Simulation summary

At the HSE06+D3 level, AuBr3 [P-1] shows an atomic volume of 33.1 Å3/atom. Experiment gives AuBr3 (P21/c) a volume of 30.66 Å³/atom (diffraction).

According to DFT (PBEsol), Sc₂InN₃ [P2₁/m] has an atomic volume of 11.7 Å3/atom.

At the BEEF-vdW level, Sc₂HfTe₄ [Cmmm] (+1% biaxial strain parallel to (001)) shows an atomic volume of 28.9 Å3/atom.

According to r2SCAN meta-GGA, NbAu₂ [P6/mmm] has an atomic volume of 17.2 Å3/atom. Measurements on it find a volume of 16.89 Å³/atom (diffraction).

According to PBEsol+U, CsRbK₂ZnP₂ [R3m] has an atomic volume of 36.4 Å3/atom.

At the optB88-vdW level, Co₃NiSi₈ [Pm-3m] (+4.5% biaxial strain parallel to (110)) shows an atomic volume of 13.6 Å3/atom.

At the HSE06 hybrid DFT level, magnesium orthostannate [Imma] shows an atomic volume of 11.4 Å3/atom.

According to SOGGA, AgNiZn₂ [P4/mmm] has an atomic volume of 13.2 Å3/atom.

At the DFT-LDA level, digallium pentatelluride [I4/m] shows an atomic volume of 29.1 Å3/atom.

At the PET-OMat-S (machine-learned potential) level, CaZn₃Se₄ [Pm] shows an atomic volume of 26.4 Å3/atom.

At the PET-OMAD-S (machine-learned potential) level, SrCuSeF [P4/nmm] shows an atomic volume of 17.5 Å3/atom. In experiments on it, the volume is 18.25 Å³/atom (diffraction).

At the PET-OMAD-S (machine-learned potential) level, SrLaKSSe₂ [Cmcm] shows an atomic volume of 60.2 Å3/atom.

According to r2SCAN meta-GGA, Pb₄Be₂S₃Se₃ [C2/m] has an atomic volume of 27.4 Å3/atom.

According to PET-MAD-S 1.6 (machine-learned potential), AgInSe [Cmcm] (remark: doubtful: it relaxed to a cell whose proportions differ from the given one's by over 8%) has an atomic volume of 25.0 Å3/atom.

At the r2SCAN meta-GGA level, stannite-type Cu₂CdSiTe₄ (uniaxial [100] strain of -1%) shows an atomic volume of 27.9 Å3/atom.

According to DFT-LDA, ZrMoS₄ [Pm] (-1.5% biaxial strain parallel to (001)) has an atomic volume of 17.8 Å3/atom.

At the r2SCAN+D3(BJ) level, RaAs2O6 [P-31m] shows an atomic volume of 13.9 Å3/atom.

According to PET-OMAD-S (machine-learned potential), SrMgZnN₂ [I4mm] has an atomic volume of 15.9 Å3/atom.

According to PET-OMAD-S (machine-learned potential), Sc₃HgGa₂ [P4/mmm] has an atomic volume of 19.0 Å3/atom.

At the DFT (PBEsol) level, sodium disulfide [P-1] shows an atomic volume of 24.0 Å3/atom. Measurements on NaS (R-3m) find a volume of 26.23 Å³/atom (diffraction).

According to r2SCAN meta-GGA, In2Ga2As3Sb [P3m1] has an atomic volume of 27.2 Å3/atom.

At the AM05 level, Ag2TlBSe4 [I-4] shows an atomic volume of 23.6 Å3/atom.

According to r2SCAN+D3(BJ), dehydroxylated pyrophyllite (Al₂Si₄O₁₁) has an atomic volume of 12.8 Å3/atom. Experimentally, it has a volume of 13.02 Å³/atom (diffraction).

At the SevenNet-0 (machine-learned potential) level, calcium hexafluorosilicate [Fm-3m] shows an atomic volume of 15.9 Å3/atom.

According to r2SCAN meta-GGA, Fr₂Tl₂IBr₃ [Pm] has an atomic volume of 46.1 Å3/atom.

At the HSE06 hybrid DFT level, Ti₂Sn [P-62m] shows an atomic volume of 18.4 Å3/atom. Experiment gives Ti2Sn (P63/mmc) a volume of 17.81 Å³/atom (diffraction).

According to HISS, Ti₃InO [Pm-3m] (remark: doubtful) has an atomic volume of 15.5 Å3/atom.

At the DFT (PBEsol) level, lanthanum diselenide [Immm] shows an atomic volume of 28.3 Å3/atom.

At the optPBE-vdW level, Sr2H3Br [P-3m1] shows an atomic volume of 18.4 Å3/atom.

At the PET-OMat-S (machine-learned potential) level, Mo₄CoP [I422] shows an atomic volume of 14.0 Å3/atom.

At the SevenNet-l3i5 (machine-learned potential) level, BaTcN₃ [Cmcm] shows an atomic volume of 16.9 Å3/atom.

At the PET-OMat-S (machine-learned potential) level, In4GaP2Sb3 [R3m] (+1.6% biaxial strain in the (0001) plane) shows an atomic volume of 31.8 Å3/atom.